Simulation summary

## HfTe2 [P63mc, No. 186], at 4.5 GPa
LDA+SOC results
near-Fermi-level density of states (DOS, window half-width ≈ 0.2 eV): 0.340 states/eV per atom

## SrNiH6 [R-3m, No. 166]
DFT-r2SCAN results
reciprocal of the direction-averaged inverse hole effective mass: 0.536 m_0

## CuInS2 [P3m1, No. 156]
DFT-r2SCAN results
computed minimum vertical band gap: 0.877 eV
experimental value: CuInS2 (chalcopyrite, I-42d): band gap 1.53 eV (single crystal, 300 K, spectroscopic ellipsometry)

## PdAu2AgIn [P3m1, No. 156], on the lattice of CoAu2AgIn
PET-OMat-S (machine-learned potential) results
lowest zone-centre optic mode frequency (negative when imaginary): 71.27 cm^-1

## Mg2Nb2O7 [C2/m, No. 12]
DFT (LDA) results
mean atomic volume: 13.2 A^3/atom

## Ag2BiGaSe4 [I-4, No. 82]
DFT-HSE06 results
mass per unit volume: 5.882 g/cc
⟨dNN⟩: 2.542 Å
cell length a: 6.152 Å
c: 12.09 Å
mean bond length between the Bi site and its 4 nearest neighbours: 2.825 Å

## HfCoZn [Cmcm, No. 63], -0.75% uniaxial strain along [100]
DFT-HSE06 results
lowest zone-centre optic mode frequency (negative when imaginary): 118.8 cm^-1

## ordered In0.75Ga0.25P0.25Sb0.75 [Pm, No. 6], +3% shear strain between [001] and [010]
DFT-r2SCAN results
remark: without LO-TO splitting
maximum zone-center phonon frequency (no LO-TO splitting): 284 cm^-1

## SrPdAs [Cmcm]
optB88-vdW results
remark: doubtful
near-Fermi-level density of states (DOS, window half-width ≈ 0.4 eV): 0.666 states/eV per atom

## NaAu2AlF6 [R-3, No. 148]
DFT-r2SCAN results
mass per unit volume: 7.258 g/cc
⟨dNN⟩: 1.977 Å
cell length a: 5.642 Å
c: 13.89 Å
mean bond length between the Au site and its 3 nearest neighbours: 2.388 Å

## ordered Cd0.25Zn0.75Se0.25Te0.25S0.5 [Amm2, No. 38]
DFT-PBEsol results
formation enthalpy: -0.61 eV per atom

## SnZn4Se2Te3 [R3m, No. 160]
DFT-PBEsol results
mean atomic volume: 25.1 A^3/atom